DFT results

orthorhombic magnesium silicon nitride, -2% uniaxial strain along [100] / DFT (PBEsol) / calculated smallest direct gap 4.504 eV; vs lab value: MgSiN2 (Pna21): smallest direct gap 6.35 eV (film, optical transmittance)
ordered AlTe0.5Se0.5 in P-6m2 / r²SCAN+D3(BJ) / calculated band gap 1.17 eV
ZnSc2Se4, two-dimensional (2D) nanosheet / hybrid DFT (HSE06) / calculated smallest direct gap 1.902 eV
InTeI, two-dimensional (2D) nanosheet, +1.5% uniaxial strain along a shortest lattice vector / HSE06@PBE / calculated smallest direct gap 2.690 eV
As3Sb in Pm / DFT (PBEsol) / mean distance from the As site to its 6 nearest neighbours 2.881 Å
La2PtAlSn2 in Imm2, +1.6% biaxial strain in the (001) plane / DFT (PBE) / longest distance from Sn to its first shell of neighbours 2.659 Å / strain normal to the (001) plane -1.178 %
Sb4STe5 in Pm / PBE+D3(BJ) / volume 30.3 Å³/atom
hexagonal cadmium(II) telluride / DFT (PBE) / volume 35.9 Å³/atom; vs lab value: CdTe (F-43m): volume 34.01 Å³/atom (diffraction)
Rb2SnO2 in P2_12_12_1, -1.5% biaxial strain in the (001) plane / PET-OMat-S+D3(BJ) (machine-learned potential) / lowest optical phonon at the zone centre (negative if imaginary) 40.63 cm⁻¹
L10 CuNi, +1% uniaxial strain along [100] / DFT (PBE) / energy relative to the unstrained cell 0.636 meV/atom / uniaxial stress, positive in tension 1.441 GPa
CdZnSSe in Pmm2, +1.6% biaxial strain in the (001) plane, other dimensions held / GLLB-SC / hole mass (harmonic mean over directions) 0.319 m_e
ordered HgS0.5Te0.5 in R3m, on the lattice of Cd2STe / Stillinger-Weber (force field) / lowest optical phonon at the zone centre (negative if imaginary) 45.12 cm⁻¹